DFT results

formula  symmetry  system  functional  remark  result  observed
In2Ga3Al3N8  Pm  -3% biaxial strain in the (001) plane  DFT-r2SCAN  -  theoretical bandgap energy 1.3 eV  -
CsCl-type LiAu  Pm-3m  -  DFT-PBEsol  -  density of states within about 0.2 eV of the Fermi energy 0.255 states/eV per atom; avg. Fermi velocity vF 10.78 10⁵ m/s; C11 63.13 GPa; C12 73.21 GPa; C44 48.02 GPa  -
ZrFe2C  Fm-3m  -  DFT-r2SCAN  doubtful: it includes the strain energy of another functional's geometry  ΔHf 1.0 eV per atom  -
NiAgPt2  P4/mmm  -  DFT-PBEsol  doubtful: it includes the strain energy of another functional's geometry  ΔHf 0.1 eV per atom  -
δ′-NbN  -  -2% isotropic strain within the (11-20) plane  DFT-PBE  -  lattice constant a 2.948 Å; lattice constant c 5.453 Å; mass density 8.512 g/cc; mean NN distance 2.177 Å; shortest Nb–neighbor distance in the first coordination shell 2.177 Å; largest Nb–ligand distance in the first coordination shell 2.199 Å  unstrained NbN (δ (NbN II), hexagonal, P63/mmc): a = 2.968, c = 5.535 Å (X-ray powder diffraction); unstrained NbN (δ, cubic, B1 (rock-salt), Fm-3m): density = 8.47 g/cm³ (calculated from X-ray lattice constants)
CeTe  Fm-3m  -0.75% isotropic strain within the (001) plane  DFT-PBEsol  -  mass density 7.456 g/cc; mean NN distance 3.093 Å; shortest Ce–neighbor distance in the first coordination shell 3.093 Å; largest Ce–ligand distance in the first coordination shell 3.117 Å; out-of-plane strain normal to (001) 0.021 %  -
K5PS4Cl2  Amm2  with the lattice vectors of Ag5PS4Cl2  DFT-PBEsol  without LO-TO splitting  highest optical phonon frequency at Γ 647 cm⁻¹  -
Zr4H5  P-42m  -  DFT (LDA)  -  density of states within about 0.2 eV of the Fermi energy 0.462 states/eV per atom  -
Lu2PdGa8  P4/mmm  -  BLYP  -  atomic volume 20 Å^3/atom  -
CdZnS2  P-6m2  -  DFT (LDA)  doubtful  effective mass of electrons 3.11 m₀  -
LaBiAl2O6  R32  -1% isotropic strain within the (0001) plane  DFT-r2SCAN  -  strain energy 3.173 meV per atom; mean in-plane stress σ∥ (positive = tensile) -4.766 GPa  -
MgLaTl  P-62m  under uniaxial strain of +1.6% in the [11-20] direction  DFT-PBEsol  -  strain energy 1.539 meV per atom; applied uniaxial stress (σ > 0 for tension) 1.071 GPa  -
HfZrN2Br2  -  2D sheet, εyy = +6%, other strain components zero, y in-plane and ⊥ shortest lattice vector  DFT (LDA)  -  EA 4.8 eV  -
KNaBr2  P-3m1  -  rSCAN  -  hole conductivity effective mass (directional harmonic mean) 1.189 m₀  -
Pd  Fd-3m  -  DFT (LDA)  -  density of states within about 0.2 eV of the Fermi energy 1.701 states/eV per atom  -
HfTiO4  Cm  +2% uniaxial strain along [010], other dimensions held  PET-OMat-S (machine-learned potential)  -  strain energy 4.121 meV per atom; applied uniaxial stress (σ > 0 for tension) 4.809 GPa  -
NiI2  -  2D sheet  SCAN  not the ground state  valence band maximum below the vacuum level 5.7 eV  -
Si11C  Pm  +0.5% isotropic strain within the (001) plane  MACE-MPA-0 (machine-learned potential)  -  strain energy 0.530 meV per atom; mean in-plane stress σ∥ (positive = tensile) 0.888 GPa  -
FeHg3OF6  P63mc  -  DFT-r2SCAN  -  maximum site-projected spin moment 4.070 Bohr magnetons  -
Y2Mn2O3S3  P-4m2  -  DFT-PBEsol  -  mass density 4.603 g/cc; mean NN distance 2.173 Å; lattice constant a 3.693 Å; lattice constant c 11.42 Å; average Mn-site bond length (5 nearest neighbors) 2.060 Å  -
cubic BN  -  -  DFT-HSE06  -  theoretical Eg^dir 10.47 eV  BN (hexagonal layered, P63/mmc): smallest direct gap = 6.36 eV (film, 300 K, photocurrent excitation spectroscopy)
ScCu2GaO4  P-3m1  -  DFT-r2SCAN  -  modulus of rigidity (Hill average) 54.13 GPa; E_Hill 145.8 GPa; C11 227.2 GPa; C12 84.93 GPa; C13 107.4 GPa  -
GaTe  R3m  -  r²SCAN+D4  -  atomic volume 31 Å^3/atom  GaTe (C2/m): volume = 29.94 Å³/atom (diffraction)
Hf3ZrO8  P-42m  -2% uniaxial strain along [001]  DFT-r2SCAN  -  lattice constant a 5.079 Å; lattice constant c 5.105 Å; mass density 9.518 g/cc; mean NN distance 2.066 Å; strain averaged over the two transverse directions 0.228 %  -
GeSiO4  I-4  -  revPBE  -  ΔHf -2.1 eV per atom  -
Cs2AgYCl6  P4/mmm  -  DFT-PBE  -  ΔHf -1.9 eV per atom  -
ThCr2Si2-type CeNi2As2  -  -  PW91  doubtful  net spin moment 0.1 μ_B/atom  -
Ba2BiTaO6  Amm2  with the lattice vectors of Pb2BiTaO6  DFT-r2SCAN  -  mean NN distance 2.137 Å; average Ba-site bond length (3 nearest neighbors) 2.760 Å  -
BaNb3O6  R3m  under uniaxial strain of +1% in the [0001] direction  DFT-PBEsol  -  lattice constant a 12.13 Å; lattice constant c 2.882 Å; mass density 6.943 g/cc; mean NN distance 2.118 Å; shortest Nb–neighbor distance in the first coordination shell 2.062 Å; largest Nb–ligand distance in the first coordination shell 2.200 Å  unstrained BaNb3O6 (R3m): a = 11.433, c = 3.495 Å (diffraction)
Au3Ag3Sn2  Pmm2  P = 5 GPa  DFT-PBEsol  -  atomic volume 18 Å^3/atom  -
HfVO4  P21  +1% biaxial strain in the (010) plane  DFT-PBE  -  theoretical bandgap energy 0.0 eV  -
gray selenium (Se)  -  -  DFT-r2SCAN  doubtful: it relaxed to a cell whose proportions differ from the given one's by over 8%  B0 14 GPa  bulk modulus = 9.097 GPa